Q: What does DFT-r2SCAN give for rock-salt MgS (Fm-3m)?
A: The V/N is 18 Å^3/atom.
Experimentally, MgS (Fm-3m) has a volume of 17.61 Å³/atom (diffraction).

Q: What does r²SCAN+rVV10 give for RbScI3 (P63/mmc)?
A: The density is 4.43 g/cm3, the cohesion energy is 3.35 eV/atom and the DOS at EF is 0.41 per eV per atom.

Task: estimate the r²SCAN, from the optical spectrum result for CdPd5Se (P4/mmm, #123).
Answer: Drude plasma frequency 3.16 eV

Task: estimate the r²SCAN+rVV10 result for Ag3SbSe3 (R3c, #161).
Answer: E_f -0.2 eV/atom

Q: What does PBEsol with the coupling to phonons, with spin-orbit coupling give for Tl2LuLi (P4/mmm, #123)?
A: The linear specific heat coefficient including spin-orbit effects is 5.22 mJ/(mol K²).

Task: estimate the r²SCAN+rVV10 result for CaRbN (P4/nmm, #129).
Answer: net spin moment 0.0 μB/atom

Q: What does r²SCAN, from the optical spectrum give for Cu4SrP2 (R-3m, #166)?
A: The Drude plasma frequency is 2.94 eV.

Q: What does r²SCAN+rVV10 give for Ba3SnN (P63/mmc)?
A: The maximum plasma frequency is 2.33 eV and the ratio of the largest to the intermediate principal plasma frequency is 1.0.